Band gap: theory against experiment

InTe (I4/mcm)
- calculated, LAK: 0.73 eV
- calculated, optB88-vdW: 0.00 eV
- calculated, revTPSS: 0.00 eV
- calculated, r²SCAN: 0.20 eV
- calculated, GGA-PBEsol: 0.00 eV
- calculated, GGA-PBE: 0.00 eV
- calculated, HSE: 0.00 eV
- calculated, DFT-LDA: 0.00 eV
- measured: 0.4 eV (tetragonal TlSe-type, 77 K, scanning tunnelling spectroscopy)
- measured: 0.22 eV (polycrystal, optical absorption)

Y2Rh3Si5 (Ibam)
- calculated, r²SCAN: 0.00 eV
- measured: 0 eV (a metal, no gap)

CaFeOSe (Pnma)
- calculated, HSE: 3.05 eV
- calculated, r²SCAN: 1.35 eV
- calculated, r²SCANh: 2.63 eV
- measured: 1.83 eV (orthorhombic layered, corner-shared FeSe2O2 tetrahedra, single crystal, 300 K, single-crystal optical absorption)

L12 ThRh3
- calculated, GGA-PBE: 0.00 eV
- calculated, r²SCAN+SOC: 0.00 eV
- calculated, GGA-PBEsol: 0.00 eV
- calculated, r²SCAN: 0.00 eV
- calculated, DFT-LDA: 0.00 eV
- calculated, AM05+SOC: 0.00 eV
- calculated, r²SCAN+rVV10: 0.00 eV
- measured: 0 eV (AuCu3 type, metallic, no gap)

MgZn2-type ZrRu2
- calculated, AM05: 0.00 eV
- calculated, SCAN: 0.00 eV
- calculated, GGA-PBE: 0.00 eV
- calculated, r²SCAN: 0.00 eV
- calculated, HSE: 0.00 eV
- calculated, GGA-PBEsol: 0.00 eV
- measured: 0 eV (C14, a metal, no gap)

Ca5In2Sb6 (Pbam)
- calculated, G0W0 with spin-orbit coupling: 0.73 eV
- calculated, HSE06+D3: 0.58 eV
- calculated, r²SCAN+rVV10: 0.37 eV
- calculated, r²SCAN: 0.41 eV
- calculated, HSE: 0.63 eV
- measured: 0.64 eV (optical gap, Ca5Ga2As6 type, optical absorption)

alpha-MoB2 (P6/mmm)
- calculated, r²SCAN-L: 0.00 eV
- calculated, r²SCAN: 0.00 eV
- calculated, LDA+SOC: 0.00 eV
- calculated, DFT-LDA: 0.00 eV
- calculated, vdW-DF-cx: 0.00 eV
- calculated, r²SCAN+rVV10: 0.00 eV
- calculated, GGA-PBE: 0.00 eV
- calculated, GGA-PBEsol: 0.00 eV
- measured: 0 eV (hexagonal, metallic, no gap)

CeNiGe2 (Cmcm)
- calculated, r²SCAN: 0.00 eV
- measured: 0 eV (a metal, no gap)

defect chalcopyrite CdIn2Te4
- calculated, mBJ: 1.53 eV
- calculated, GW (G0W0@r²SCAN): 1.87 eV
- calculated, r²SCAN: 1.35 eV
- calculated, GLLB-SC: 1.65 eV
- calculated, GGA-PBEsol: 0.78 eV
- calculated, LC-ωPBE, on the r²SCAN+rVV10 structure: 5.92 eV
- calculated, DFT-LDA: 0.74 eV
- calculated, GLLB-SC, on the r²SCAN+rVV10 structure: 1.65 eV
- measured: 1.15 eV (indirect)

orthorhombic Ca2Si (Pnma)
- calculated, GW (G0W0@PBE): 0.61 eV
- calculated, HSE: 0.71 eV
- calculated, GGA-PBEsol: 0.15 eV
- calculated, r²SCAN: 0.54 eV
- calculated, vdW-DF-cx: 0.17 eV
- calculated, GW (G0W0@r²SCAN): 0.90 eV
- calculated, GLLB-SC: 1.02 eV
- calculated, GGA-PBE: 0.20 eV
- measured: 0.9 eV (298 K, from conductivity slope or optical absorption edge, not stated which)

HgBr2 (Cmc21)
- calculated, GW (G0W0@PBE): 3.65 eV
- calculated, r²SCAN: 2.71 eV
- calculated, r²SCAN+rVV10: 2.57 eV
- calculated, DFT-LDA: 2.01 eV
- calculated, optB86b-vdW: 2.00 eV
- calculated, TASK: 3.49 eV
- calculated, HSE: 3.31 eV
- calculated, HSE06+D3(BJ): 3.42 eV
- measured: 3.6 eV (optical gap, from a Tauc plot, at an unstated temperature, by diffuse reflectance)
- measured: 3.5 eV

CdSiP2 chalcopyrite
- calculated, r²SCAN+rVV10: 1.53 eV
- calculated, revPBE+D3: 1.30 eV
- calculated, HSE: 2.01 eV
- calculated, r²SCAN: 1.61 eV
- calculated, PBE0: 2.67 eV
- calculated, HISS+SOC: 2.28 eV
- calculated, GW (G0W0@HSE06): 2.05 eV
- calculated, mBJ: 2.09 eV
- measured: 2.2 eV (chalcopyrite, 0 K)
- measured: 2.1 eV (single crystal)
- measured: 2.21 eV (chalcopyrite)
- measured: 2.3 eV (chalcopyrite)